Calculated properties

* BaAg2GeTeS3 (space group P1): r²SCAN+rVV10 mean Bader charge (Ag) 0.31 e, mean Bader charge (Ba) 1.50 e, mean Bader charge (Ge) 1.20 e, mean Bader charge (Te) -0.52 e, mean Bader charge (S) -0.93 e
* PtSn2 (space group Pnnm): DFT (r2SCAN) volume 23.6 Å³/atom [observed: PtSn2 (Fm-3m): volume 22.25 Å³/atom (diffraction)]